Calculated properties

crystal & space group & case & functional & remark & result & experiment \\
\hline
ordered VSe$_{1.5}$S$_{0.5}$ & - & sheet & GGA-PBE & - & density of states N(E) averaged over approximately E$_F$ ± 0.2 eV 0.473 states/eV per atom; spin polarization P close to the Fermi level -12.29 %; largest atomic spin magnetic moment 0.808 μB & - \\
trigonal ordered LuIn$_{0.5}$Ga$_{0.5}$O$_3$ & P-3m1, No. 164 & - & GGA-PBEsol & doubtful: it includes the strain energy of another functional's geometry & E$_{form}$ -2.54 eV per atom & - \\
orthorhombic ordered Mg$_{0.5}$Zn$_{0.5}$Te$_{0.25}$Se$_{0.75}$ & Fmm2, No. 42 & - & mBJ & - & computed minimum direct band gap 2.841 eV & - \\
monoclinic ordered GaSe$_{0.25}$S$_{0.75}$ & Pm, No. 6 & - & GGA-PBEsol & - & mass per unit volume 4.133 g/cm3; mean nearest-neighbour distance 2.337 angstrom; lattice constant a 5.320 angstrom; cell parameter along the b axis 3.675 angstrom; cell length c 9.333 angstrom; lattice angle β of the conventional cell 90.77 degrees & - \\
orthorhombic TaW$_2$MoP$_4$ & Pmm2, No. 25 & - & GGA-PBE & - & mean atomic volume 14.9 Å3/atom & - \\
monoclinic ordered In$_{0.5}$Ga$_{0.5}$As$_{0.5}$Sb$_{0.5}$ & Pm, No. 6 & shear strain of +1.5% between the [100] and [010] directions & revPBE+D3(BJ) & - & computed E$_g$ 0.00 eV & - \\
PbO & - & sheet, uniaxially strained in-plane by -1.5%, normal to a shortest lattice vector & GGA-PBEsol & - & electron affinity χ 2.05 eV & - \\
cubic Sc$_3$LaB & Pm-3m, No. 221 & - & LDA & - & computed E$_g$ 0.00 eV & - \\
orthorhombic AlW$_2$ & Fmmm, No. 69 & - & EAM (force field) & doubtful: it relaxed to a cell whose proportions differ from the given one's by over 8% & bulk modulus 149 GPa & - \\
HfSnO4 & Cmmm & +1% uniaxial strain along [010] & GGA-PBEsol & - & first-shell O bond distance (max.) 2.098 angstrom; strain averaged over the two transverse directions -0.110 % & - \\
orthorhombic LiGaAsCl & I2$_1$2$_1$2$_1$, No. 24 & - & r2SCAN+D3(BJ) & - & computed E$_g$ 1.49 eV & - \\
ordered Ge$_{0.5}$Sn$_{0.5}$I$_2$ & - & sheet, +0.75% equibiaxial in-plane strain & HSE06+D3(BJ) & - & electron affinity χ 3.87 eV & - \\
monoclinic ordered AgTa$_{0.5}$Nb$_{0.5}$O$_3$ & C2/c, No. 15 & - & GGA-PBE & doubtful & harmonic mean of the directional hole effective masses 2.135 m_0 & - \\
rock salt NaF & - & - & PBEsol+D3(BJ) & - & computed minimum direct band gap 6.412 eV & band gap = 11.5 eV \\
Sc3InAl2N6 & P4mm & - & GGA-PBEsol & - & electron effective mass m* 0.23 m_0 & - \\
monoclinic ordered WS$_{0.5}$SeTe$_{0.5}$ & Cm, No. 8 & - & HSE06@PBE & - & computed minimum direct band gap 1.639 eV & - \\